We ran MS0 on orthorhombic HfO$_{3}$ (space group No. 63) and found that its onset of strong absorption (10 per μm) is 6.506 eV, its reflectance at 589 nm is 11.51 %, its refractive index at 589 nm is 2.027, its extinction coefficient at 589 nm is 0.000, its refractive index at 193 nm is 2.647 and its extinction coefficient at 193 nm is 0.131. When tetragonal Cu$_{4}$Cr (space group No. 87) is calculated with MACE-MPA-0 (machine-learned potential), the bulk modulus is 124 GPa. When tetragonal CuPdCr$_{2}$ (space group No. 123) is calculated with PET-OMat-S (machine-learned potential), the shear modulus (Hill average) is 90.91 GPa, the Young's modulus (Hill average) is 239.0 GPa, the highest zone-centre vibration of the computed cell is 282.0 cm⁻¹ and the Poisson's ratio (Hill average) is 0.315. When trigonal Sn$_{4}$S$_{5}$Te$_{3}$ (space group No. 156) (under uniaxial strain of -2% in the [1$\bar{1}$00] direction) is calculated with r2SCAN+D3(BJ), the mean transverse strain is 0.697 %. We ran r2SCAN on Nb4Pd4Si3Ge (space group Pm) (-3.6% uniaxial strain along [010], other dimensions held) and found that its density of states within about 0.4 eV of the Fermi level is 0.509 states/eV per atom, its energy relative to the unstrained cell is 18.25 meV/atom and its uniaxial stress, positive in tension is -10.91 GPa. When tetragonal MnZnGe (space group No. 129) is calculated with LDA (remark: not the ground state), the magnetic moment is 0.6 μB per atom. We ran MN15-L on AlBNP (space group C2/m) (at 10 GPa) and found that its electron effective mass is 0.49 electron masses. When hexagonal AuYO$_{2}$ (space group No. 194) (under uniaxial strain of +3% in the [11$\bar{2}$0] direction) is calculated with PET-OMAD-S+D3(BJ) (machine-learned potential), the volume is 16 Å³ per atom. We ran PET-OMAD-S (machine-learned potential) on SrAgAs (space group P-6m2) and found that its bulk modulus is 53 GPa. We ran LDA on triclinic SnCdCu$_{2}$Te$_{4}$ (space group No. 1) (remark: doubtful: it includes the strain energy of another functional's geometry) and found that its formation energy is -0.1 eV per atom. We ran HSE06 on monoclinic ZnCu$_{2}$GeS$_{2}$Te$_{2}$ (space group No. 5) and found that its calculated band gap is 1.1 eV. When trigonal Al$_{2}$NbZr$_{3}$C$_{2}$ (space group No. 156) is calculated with PBEsol, the formation energy is -0.7 eV per atom. When infinite-layer CuCaO$_{2}$ (strained +3.6% in shear between [001] and [100]) is calculated with rMS-RPBEl, the density of states within about 0.2 eV of the Fermi level is 0.176 states/eV per atom, the mean Fermi velocity is 6.796 10⁵ m/s, the energy relative to the unstrained cell is 1.687 meV/atom and the shear stress is 1.274 GPa. When trigonal Nb$_{6}$Ti$_{7}$Li$_{2}$O$_{30}$ (space group No. 143) (under uniaxial strain of -1.5% in the [1$\bar{1}$00] direction) is calculated with r2SCAN (remark: doubtful: the cell isn't fully relaxed), the electron effective mass is 2.09 electron masses. We ran SOGGA on UAuSb2 (space group P4/nmm) (+3% biaxial strain in the (001) plane, other dimensions held) and found that its magnetic moment is 0.0 μB per atom. Experimentally, unstrained UAuSb2 (P4/nmm) has a saturation moment per atom of 0.2 μB (1.9 K, spontaneous magnetization). We ran LDA on CoNi5Ir (space group I4mm) and found that its density of states within about 0.2 eV of the Fermi level is 1.600 states/eV per atom, its spin polarisation near the Fermi level is -55.05 % and its largest spin moment on one atom is 1.667 μB. We ran PET-OMat-S (machine-learned potential) on tetragonal Cd$_{5}$Cu$_{4}$Mn (space group No. 123) and found that its elastic constant C44 is 58.32 GPa, its Poisson's ratio (Hill average) is 0.365, its longitudinal speed of sound in a polycrystal is 3.596 km/s, its transverse speed of sound in a polycrystal is 1.656 km/s and its elastic Debye temperature is 217.7 K. When TiCo7 (space group Fm-3m) is calculated with PBEsol, the formation energy is -0.1 eV per atom. When TiAg5 (space group P4/mmm) is calculated with MACE-MPA-0 (machine-learned potential) (remark: without LO-TO splitting), the highest zone-center phonon is 192 cm⁻¹. We ran PBEsol on Y2MnPt4As3 (space group P-4m2) and found that its formation energy is -0.8 eV per atom. We ran LAK on hexagonal Ti$_{2}$PSb (space group No. 194) and found that its reflectance at 589 nm is 42.53 %, its refractive index at 589 nm is 3.221, its extinction coefficient at 589 nm is 2.145, its refractive index at 193 nm is 1.758 and its extinction coefficient at 193 nm is 2.329. When cubic IrRe$_{3}$ (space group No. 221) (+2% biaxial strain parallel to (001)) is calculated with HSE06, the density of states within about 0.2 eV of the Fermi level is 0.506 states/eV per atom, the mean Fermi velocity is 7.710 10⁵ m/s and the mean in-plane stress, positive in tension is 10.90 GPa. When cubic PtFeBa$_{2}$O$_{6}$ (space group No. 225) (+0.8% biaxial strain parallel to (110)) is calculated with HSE06, the largest spin moment on one atom is 4.126 μB. We ran PBEsol on trigonal PtIrBaO$_{6}$ (space group No. 149) and found that its magnetic moment is 0.2 μB per atom.